CuCNS in P63mc was studied in HSE03, where its calculated Eg (direct) equals 3.424 eV. In experiments on CuCNS (rhombohedral beta-CuCNS, R3m), the smallest direct gap is 3.84 eV (film, UV-vis absorption). Within OFR2, Al3B2P3As2 in R3m (+1.5% biaxial strain in the (0001) plane, other dimensions held) is found to have an E_strain of 5.141 meV/atom and an avg. in-plane stress (+ = tension) of 3.094 GPa. Lu2SbO2 in I4/mmm was studied in DFT (PBEsol), where its heat of formation equals -2.70 eV/atom. Ti2AgAl3 in Cmmm (ε_biax = +1.5% in the (010) plane, all other strains zero) was studied in hybrid DFT (HSE06) (remark: without LO-TO splitting), where its highest optical phonon frequency at Γ equals 319 cm⁻¹. Within r2SCAN+D3(BJ), LaBr2 in R3m (-1.2% biaxial strain in the (0001) plane) is found to have an average band velocity magnitude at EF of 1.108 10⁵ m/s, an E_strain of 1.556 meV/atom and an avg. in-plane stress (+ = tension) of -0.692 GPa. Within HSE06+D3(BJ), Sn3S5Se in P31m (-0.75% (0001) biaxial strain) is found to have a lowest zone-center optical phonon frequency (negative if imaginary) of 67.75 cm⁻¹. InO (indium monoxide) in I4/mmm (pressure: 4 GPa) was studied in hybrid DFT (HSE06), where its calculated band-gap energy equals 1.94 eV. In3AlAs2Sb2 in Cmm2 (uniaxial [010] strain of -0.5%) was studied in hybrid DFT (HSE06), where its calculated Eg (direct) equals 0.554 eV, its E_strain equals 0.185 meV/atom and its uniaxial stress σ (positive in tension) equals -0.393 GPa.